DFT results

Compound; Space group; Case; Theory; Remark; Result; experimental value
tetragonal RhCoHf2; P4/mmm; -; r²SCAN; doubtful: the cells may be in different spin or electronic states, so their differences needn't come from the stated change; density of states within about 0.4 eV of the Fermi energy 0.929 states/eV per atom; -
CuRu2NbTa2; -; (110) surface slab, ~8 Å thick, outermost Ru replaced by Ir; r²SCAN; -; vacuum work function 4.2 eV; -
LaAl3O6; C2/c; Hf substituting for La, 1 in 4; GGA-PBEsol; doubtful: the moment doesn't fit the electron count, so bands are partly filled on this k-mesh; "net spin magnetic moment per cell 0.889 μB; largest local magnetic moment (spin contribution) 0.254 μB"; -
SnInRh2; -; (100) surface slab, thickness ≈ 9 Å, indexed as {110} in the underlying cubic cell, Mg substituted for the outermost In; GGA-PBEsol; -; density of states within about 0.2 eV of the Fermi energy 0.659 states/eV per atom; -
Hf5Fe2Au; I4/mcm; -; r²SCAN; -; "lattice parameter a 7.204 Å; length of lattice vector c 11.28 Å"; -
rhombohedral Ni; R-3m; -; r²SCAN; -; "density of states within about 0.4 eV of the Fermi energy 1.191 states/eV per atom; degree of spin polarisation around E_F -73.79 %; largest local magnetic moment (spin contribution) 0.778 μB"; Ni (Fm-3m): ordered moment = 0.6 μB (for Ni, reduced to saturation at 0 K)
hexagonal GaAgV4C2; P-6m2; -; GGA-PBEsol; -; "density of states within about 0.2 eV of the Fermi energy 0.508 states/eV per atom; G_Hill 103.9 GPa; isotropic Young's modulus in the Voigt–Reuss–Hill (VRH) scheme 262.3 GPa; second-order elastic constant C11 356.1 GPa; second-order elastic constant C12 95.61 GPa; second-order elastic constant C13 109.2 GPa"; -
tetragonal Cu3Ag; P4/mmm; neutral vacant Ag site, calculated in a cell of 32 atoms; HSE; -; density of states within about 0.4 eV of the Fermi energy 0.237 states/eV per atom; -
triclinic Ni2PtPd5Co4; P1; -; r²SCAN; -; net magnetic moment μ 1.0 μB/atom; -
tetragonal YLa4Ca; P4/mmm; -; r2SCAN+SOC; -; density of states within about 0.2 eV of the Fermi energy 1.321 states/eV per atom; -
NbRhAu; I4mm; (110) surface, 11.9 Å film; HSE; -; vacuum work function 4.9 eV; -
trigonal Mo2Ta2S5Se3; P3m1; Sb substituting for Ta (next to 3 S and 3 Se), 1-in-6 replacement; HISS; -; density of states within about 0.4 eV of the Fermi energy 0.257 states/eV per atom; -
monoclinic Zr2Al4C5; C2/m; Br substituting for C (next to 6 Zr), 1-in-15 replacement; r²SCAN; -; "lattice parameter a 5.876 Å; lattice parameter b 3.393 Å; length of lattice vector c 13.99 Å; mean dopant–neighbour distance over the 6 closest atoms 2.668 Å; relative variation of the volume per atom 4.359 %"; -
tetragonal CuAg4; I4/mmm; -; DFT-LDA; -; density of states within about 0.4 eV of the Fermi energy 0.261 states/eV per atom; -
orthorhombic InMgCa; Pnma; -; SCAN+rVV10; -; density of states within about 0.4 eV of the Fermi energy 0.588 states/eV per atom; -
rhombohedral Ga4In3P7; R3m; Sn substituting for Ga (site 4 of 4), 1-in-12 replacement; HSE; -; computed highest occupied to lowest unoccupied eigenvalue gap 0.000 eV; -